{"formula": "ordered InTe0.5S2.5", "sg": "P1", "xc": "HSE06 hybrid DFT", "calculated Eg^dir [eV]": 2.72}
{"formula": "Ag2InBO4", "sg": "I-4", "xc": "r2SCAN meta-GGA", "E_f [eV atom⁻¹]": -1.3}
{"formula": "Mg2Zr2Ti", "sg": "I4/mmm", "xc": "r2SCAN meta-GGA", "shear modulus [GPa]": 41, "modulus of elasticity [GPa]": 101}
{"formula": "KGeO(AsO4)", "sg": "Cmce", "xc": "r2SCAN meta-GGA", "net magnetization [μB/atom]": 0.0}
{"formula": "spinel cadmium chromite", "xc": "r2SCAN meta-GGA", "E_f [eV atom⁻¹]": -2.1}
{"formula": "1T-TiS2", "sg": "P-3m1", "xc": "r2SCAN+D4", "exfoliation energy [meV Å⁻²]": 17.5, "exfoliation energy excluding the vdW contribution [meV Å⁻²]": 5.34}
{"formula": "LaAuSb2", "sg": "P4/nmm", "xc": "r2SCAN meta-GGA", "volume per atom [Å3/atom]": 27, "measured": "volume 25.66 Å³/atom (diffraction)"}
{"formula": "KMgAs", "sg": "P4/nmm", "xc": "r2SCAN meta-GGA", "volume per atom [Å3/atom]": 27}
{"formula": "La3NdHf4O14", "sg": "R-3m", "case": "start: HSE06", "xc": "GW (G₀W₀@HSE06)", "remark": "4f levels left out", "calculated bandgap energy [eV]": 6.7}
{"formula": "(111) Re3Pd surface", "sg": "Pm-3m", "xc": "r2SCAN meta-GGA", "surface energy σ [J m-2]": 2.4}
{"formula": "Li4CdO3", "sg": "R-3m", "xc": "HSE06 hybrid DFT", "calculated bandgap energy [eV]": 4.1}
{"formula": "AgCuHgSiSe4", "sg": "I-4", "xc": "HSE06 with spin-orbit coupling", "Eg,dir − Eg (HSE06+SOC) [eV]": 0.00, "HSE06 band gap reduction due to spin-orbit coupling [eV]": 0.07}
{"formula": "(101) YCu6Al6 surface", "sg": "Immm", "xc": "r2SCAN meta-GGA", "surface energy σ [J m-2]": 1.6}
{"formula": "AgAlSeS", "sg": "Cc", "xc": "r2SCANh", "net magnetization [μB/atom]": 0.0}
{"formula": "MgHf3N", "sg": "Pm-3m", "case": "(110) surface", "xc": "r2SCAN meta-GGA", "electron work function [eV]": 3.6}
{"formula": "Ca3NCl3", "sg": "P21/m", "xc": "r2SCAN meta-GGA", "E_f [eV atom⁻¹]": -2.2}
{"formula": "tetragonal yttrium oxyfluoride", "xc": "r2SCAN+rVV10", "bulk modulus B [GPa]": 140}
{"formula": "TlAsO3", "sg": "R-3", "xc": "G₀W₀@r2SCAN", "calculated Eg^QP (G₀W₀) [eV]": 4.43}
{"formula": "Cr3B4", "sg": "Immm", "case": "(114) surface", "xc": "r2SCAN meta-GGA", "electron work function [eV]": 4.6, "measured": "Cr3B4 (Immm): work function 3.14 eV (298 K)"}
{"formula": "HgGa2Te2", "sg": "R-3m", "xc": "r2SCAN with spin-orbit coupling", "r²SCAN spin-splitting energy ΔE at the VBM [meV]": 0.000, "r2SCAN k-linear spin-splitting coefficient at the VBM [eV Å]": 0.00, "Rashba contribution to the spin texture at the valence band edge (r2SCAN) [%]": 0.00, "CBM spin splitting (r2SCAN) [meV]": 0.000, "r²SCAN linear spin-splitting constant α_CBM [eV Å]": 0.00}
{"formula": "Mn3Ru", "sg": "Cmcm", "xc": "r2SCAN meta-GGA", "maximum local magnetic moment [Bohr magnetons]": 3.65, "volume magnetization μ0M [T]": 0.82, "absolute spin polarisation at the Fermi level [%]": 20, "energy of the lowest non-ferromagnetic order relative to the ferromagnetic state [meV per magnetic atom]": -375}
{"formula": "(10-11) SrIn3 surface", "sg": "P63/mmc", "xc": "DFT (PBEsol)", "electron work function [eV]": 3.7}
{"formula": "indium(I) iodide", "sg": "Cmcm", "xc": "HSE06 hybrid DFT", "calculated bandgap energy [eV]": 1.6}
{"formula": "BiIn2S4", "sg": "P4/nnc", "xc": "HSE06 hybrid DFT", "calculated Eg^dir [eV]": 2.90, "calculated electronic band gap Eg with SOC included [eV]": 2.11}
{"formula": "Zr3PdGa3", "sg": "C2/m", "xc": "r2SCAN meta-GGA", "shear modulus [GPa]": 64, "modulus of elasticity [GPa]": 166}
{"formula": "wurtzite GaP", "sg": "P63mc", "xc": "the study of doping limits (r2SCAN+rVV10, against HSE06's band edges)", "n-type Fermi-level pinning position below the conduction band edge [eV]": -0.05, "p-type doping limit above the VBM [eV]": -0.86}
{"formula": "ZnZrNb2O8", "sg": "P2", "xc": "a hybrid's calculation of manganese's light (HSE06 ΔSCF on r2SCAN+U's structure, scaled to measurement)", "luminescence energy of divalent manganese [eV]": 1.912}
{"formula": "Na2ZnSe2", "sg": "Ibam", "xc": "HSE06 hybrid DFT", "calculated Eg^dir [eV]": 2.88, "measured": "band gap 2.9 eV (powder, diffuse reflectance)"}
{"formula": "Ca7Pd8GeTe8O48", "sg": "P3", "xc": "r2SCAN meta-GGA", "bulk modulus B [GPa]": 104}
{"formula": "(33-1) CaCd2Te3 surface", "sg": "Cc", "xc": "r2SCAN+rVV10", "surface energy σ [J m-2]": 0.4}
{"formula": "BaSnCl2F2", "sg": "P4mm", "xc": "HSE06 hybrid DFT", "net magnetization [μB/atom]": 0.0}
{"formula": "CaZnGa2Ge", "sg": "I-4m2", "case": "(112) surface", "xc": "r2SCAN+rVV10", "surface energy σ [J m-2]": 0.7}